crystal; space group; system; experimental value; functional; remark; result
MgGeSe₂; P3̄m1, no. 164; n-type carriers; -; r²SCAN + SOC; -; "peak thermoelectric power factor per relaxation time at 300 K 20 ×10¹⁰ W/(m K² s); peak thermoelectric power factor per relaxation time at 600 K 75 ×10¹⁰ W/(m K² s); peak thermoelectric power factor per relaxation time at 900 K 140 ×10¹⁰ W/(m K² s)"
AlVO₄; C222₁, no. 20; -; -; DFT (r2SCAN); -; "Raman shift of the strongest line 1052 cm-1; percentage share of the strongest Raman line in the spectrum's area 49; scattering efficiency of the strongest Raman-active phonon 130 ×10⁻⁹ per cm per sr; differential Raman cross section per unit volume summed over all lines 270 ×10⁻⁹ per cm per sr; average high-frequency dielectric constant ε∞ 2.45"
Hg3ZrS2Cl6; P21/c; -; -; hybrid DFT (HSE06); -; "optical permittivity ε_opt 4.26; refractive index 2.06; refractive index anisotropy (Δn) 0.177; sub-bandgap reflectance 0.121; electronic part of the polarisability (αel) 38.6 Å³ per formula unit"
AlWO₄; Cmmm, no. 65; -; -; r²SCAN+U; -; total magnetic moment per atom 0.00 μ_B/atom
RbBe₂F₅; C2, no. 5; p-type transport; -; HSE06 + SOC; The holes are so heavy that they may hop rather than move in bands, which the calculation assumes; "Seebeck coefficient at 300 K and a carrier concentration of 1e+18 cm⁻³ 803 uV/K; Seebeck coefficient at 300 K and a carrier concentration of 1e+19 cm⁻³ 604 uV/K; Seebeck coefficient at 300 K and a carrier concentration of 1e+20 cm⁻³ 408 uV/K; Seebeck coefficient at 300 K and a carrier concentration of 1e+21 cm⁻³ 219 uV/K"
GeSbS; Pnna, no. 52; -; -; r²SCAN + SOC; -; intrinsic carrier conc. (T = 900 K) 1.3e+16 cm⁻³
MgTiIrGa; F4̄3m, no. 216; -; -; DFT (r2SCAN); -; "maximum longitudinal piezoelectric stress coefficient 0.69 C m⁻²; maximum longitudinal piezoelectric coefficient d33* 2.9 pC/N; highest shear-mode piezoelectric charge coefficient 5.1 pC/N; magnitude of the hydrostatic piezoelectric coefficient dh 0.0 pC/N; effective g33 along the optimum direction 9.3 mV m/N; max. coupling kt² 0.5 %"
C14 Laves phase KAu2; P63/mmc; -; -; DFT (r2SCAN); -; "average vibrational frequency of the potassium atoms 136 cm-1; average vibrational frequency of the gold atoms 73 cm-1"
Pt2Si; I4/mmm; -; Pt2Si (I4/mmm): resistivity = 35.2 μΩ cm (film, 295 K, four-point probe); PBEsol + SOC; -; room-temperature resistivity 5.3 μΩ·cm
NH₄LiBeF₄; Pna2₁, no. 33; n-type carriers; -; HSE06 + SOC; -; "Seebeck coefficient at 900 K and a carrier concentration of 1e+18 cm⁻³ -582 uV/K; Seebeck coefficient at 900 K and a carrier concentration of 1e+19 cm⁻³ -384 uV/K; Seebeck coefficient at 900 K and a carrier concentration of 1e+20 cm⁻³ -196 uV/K"
Sr₄BiSbO; Cmcm, no. 63; -; -; r²SCAN and r²SCAN+rVV10; -; "optical permittivity ε_opt 7.62; refractive index 2.76; refractive index anisotropy (Δn) 0.102; sub-bandgap reflectance 0.219; electronic part of the polarisability (αel) 35.3 Å³ per formula unit; highest longitudinal-optic (LO) polar mode frequency 337 cm-1"
francisite-type ErCu₃O₂(SeO₃)₂Cl; -; at a temperature of 300 K; -; DFT (r2SCAN); -; "size of cubic forces relative to harmonic forces in per cent for classical thermal motion 16; 4ph percentage of the scattering rate of heat-carrying modes 24; tunnelling contribution as a percentage of thermal conductivity 31"
Sr₆YCr(BO₃)₆; R3̄, no. 148; at a temperature of 300 K; -; r²SCAN+U; -; "cutoff frequency for 50% of the phonon heat transport in 100 nm grains 58 cm-1; cutoff frequency for 90% of the phonon heat transport in 100 nm grains 169 cm-1"
CrW₃O₁₂; P1, no. 1; p-type transport; -; r²SCAN + SOC; -; "Seebeck coefficient at 900 K and a carrier concentration of 1e+18 cm⁻³ 864 uV/K; Seebeck coefficient at 900 K and a carrier concentration of 1e+19 cm⁻³ 666 uV/K; Seebeck coefficient at 900 K and a carrier concentration of 1e+20 cm⁻³ 468 uV/K; Seebeck coefficient at 900 K and a carrier concentration of 1e+21 cm⁻³ 271 uV/K"
Fe3Ir4; I4/mmm; -; -; DFT-PBEsol; -; "resistivity ρa at T = 300 K 21 μΩ·cm; resistivity parallel to c at 300 K 46 μΩ·cm"
NiP₂O₇; P2₁, no. 4; -; -; r²SCAN+U; -; "mean on-site interatomic force constant (IFC) for Ni 525 N/m; mean on-site interatomic force constant (IFC) for P 898 N/m; mean on-site interatomic force constant (IFC) for O 367 N/m"
Ni2NbBO6; Pnma; at 300 K; -; r²SCAN+U; -; "lattice component of thermal conductivity (κl) 9.5 W m⁻¹ K⁻¹; phonon thermal conductivity of the isotopically pure crystal 9.7 W m⁻¹ K⁻¹; phonon thermal conductivity κph in grains of size 100 nm 5.4 W m⁻¹ K⁻¹; phonon thermal diffusivity 3.3 mm²/s; constant-volume volumetric heat capacity ρc_v 2.90 MJ/(m³ K); anharmonic phonon linewidth as a percentage of phonon frequency (weighted by heat capacity) 1.4"
fergusonite NdNbO₄; -; n-type carriers; -; hybrid DFT (HSE06); -; "Seebeck coefficient at 600 K and a carrier concentration of 1e+18 cm⁻³ -707 uV/K; Seebeck coefficient at 600 K and a carrier concentration of 1e+19 cm⁻³ -510 uV/K; Seebeck coefficient at 600 K and a carrier concentration of 1e+20 cm⁻³ -319 uV/K; Seebeck coefficient at 600 K and a carrier concentration of 1e+21 cm⁻³ -154 uV/K"
alpha-ZnCl₂; -; -; -; r²SCAN+rVV10 and r²SCAN; -; mean longitudinal optical phonon energy 27 meV
Ba₂MgZrSe₅; Cmc2₁, no. 36; at a temperature of 300 K; -; r²SCAN+rVV10; -; "median group velocity of heat-carrying phonons along the direction of lowest thermal conductivity 1.7 km/s; τ_median of heat carriers along the axis of smallest κ 13 ps"
Y5Al3C4; P4/mbm; -; -; DFT (r2SCAN); -; "per cent change in a-axis length for a unit-cell volume change of 1 per cent 0.36; percentage lattice strain Δc/c at 1% volume dilatation 0.28"
SrHCl; P4/nmm, no. 129; at a temperature of 300 K; -; DFT (r2SCAN); -; "median heat-carrier MFP 13 nm; median speed of heat-carrying phonons 2.2 km/s; median phonon lifetime (heat-carrying modes) 6.2 ps"
Cs2ZrSe3; Cmcm; -; -; r²SCAN + SOC; -; "thermopower S (undoped, a direction, 900 K) -611 uV/K; Seebeck coefficient Sb of the undoped material at 900 K 605 uV/K; Seebeck coefficient along c at zero doping and T = 900 K 27 uV/K"
La₂Zr₂O₅S₂; I4/mmm, no. 139; -; -; DFT (r2SCAN); -; mean longitudinal optical phonon energy 64 meV